Calculated properties

TaCo8 in #162 by r²SCAN → atomic volume 11.6 Å3/atom
GeV2O7 in #12 by r²SCAN+rVV10 → atomic volume 10.7 Å3/atom
ordered Ge0.125Si0.875C in #156 by r²SCAN → atomic volume 10.5 Å3/atom
La4Mn3O12 in #14 by r²SCAN → atomic volume 11.9 Å3/atom
rock salt LaSb in #225 by r²SCAN+D4 → atomic volume 35.0 Å3/atom [experimental value: volume = 33.93 Å³/atom (diffraction)]
CaRh3As2 in #12 by r²SCAN → atomic volume 16.8 Å3/atom
LiCa4YMg2S8 in #12 by r²SCAN → atomic volume 21.1 Å3/atom
RbV3O8 in #11 by r²SCAN → atomic volume 13.8 Å3/atom